Computed values

| crystal | space group | system | observed | functional | remark | result |
|---|---|---|---|---|---|---|
| Nb2AsP | Imm2 | silicon incorporated on the arsenic sublattice, 1/9 substitution | - | r2SCAN | - | electronic density of states near the Fermi level (within about 0.4 eV) 0.284 states/eV per atom |
| hcp Ti | - | (10-10) surface, 20.1-Å-thick slab | - | PBEsol | - | ⟨dNN⟩ 2.822 angstrom; vertical distance between the film's topmost and bottommost nuclei 18.29 angstrom; smallest interatomic separation 2.799 angstrom |
| MgTe | Fm-3m | (001) surface, 17.9 Å film | - | HSEsol | - | E_vac − E_VBM 5.44 eV |
| InGa2AlSb4 | R3m | neutral gallium vacancy defect (site 2 of 2), periodic cell with 32 atoms | - | r2SCAN | - | average outward displacement of the defect's nearest neighbors -0.208 angstrom; largest displacement magnitude among host-lattice atoms 0.320 angstrom |
| Al3Ni | Pm-3m | (111) surface, 11.1-Å-thick slab | - | MACE-MPA-0 (machine-learned potential) | - | surface energy γ 0.67 J m⁻² |
| HgTi3 | Pm-3m | Zn substituting for Hg, 1 in 8 | - | LDA | - | unit-cell parameter a 4.022 angstrom; ⟨dNN⟩ (dopant site, 12-fold coordination) 2.783 angstrom; ΔV/V (per-atom volumes) -1.077 % |
| ZrTiSn2Se8 | P2/m | - | - | PBE+D3(BJ) | - | unit-cell parameter a 5.918 angstrom; lattice constant b 3.718 angstrom; unit cell dimension c 13.26 angstrom; volumetric mass density 5.741 g/cc; ⟨dNN⟩ 2.646 angstrom; ∠(a, c) of the conventional cell 91.22 ° |
| Ga2SeS | - | two-dimensional crystal | - | LDA | - | largest normal-mode wavenumber at the simulation cell's Brillouin-zone center 346.5 cm^-1 |
| In2GaP3 | Imm2 | (100) surface, 6.0 Å film | - | HSE06@PBE | - | conduction band minimum below the vacuum level 4.50 eV |
| HfZrSe4 | P21/m | (010) surface, 5.9-Å-thick slab | - | PBE | - | conduction band minimum below the vacuum level 4.41 eV |
| alpha-SnO | - | two-dimensional crystal, 2 ML | SnO (P4/nmm): optical gap = 4.2 eV (nanostructure, 1 layer, electron energy-loss onset) | LDA | - | calculated electronic band gap 0.82 eV |
| GaAlP2 | P3m1 | (11-20) surface, 11.7 Å film | - | revPBE+D3(BJ) | doubtful: it includes the strain energy of another functional's geometry | surface energy γ 1.11 J m⁻² |
| TaWSSe3 | P3m1 | iron incorporated on the tungsten sublattice, 1/4 substitution | - | rVV10 | - | electronic density of states near the Fermi level (within about 0.4 eV) 0.514 states/eV per atom; spin polarization P close to the Fermi level 17.72 %; M_tot per cell 2.006 Bohr magnetons; maximum spin magnetic moment on a single atom 1.892 Bohr magnetons |
| Al3InN4 | Pm-3m | neutral indium vacancy defect, periodic cell with 32 atoms | - | LDA | - | calculated widest gap in the density of states around EF 2.321 eV; calculated E_gap (HOMO-LUMO) 0.000 eV |
| Al3BN4 | P-42m | neutral interstitial lithium, referenced to the elemental phases, 32 atoms per supercell, biaxial ε∥ = +2.4% in (001) | - | PET-OMat-S (machine-learned potential) | - | energy of formation 0.85 eV |
| wurtzite ZnO | P63mc | N substituting for O, 25% N | undoped ZnO (P63mc): band gap = 3.4 eV (0 K) | LDA | - | calculated E_gap (HOMO-LUMO) 0.000 eV; calculated widest gap in the density of states around EF 0.421 eV |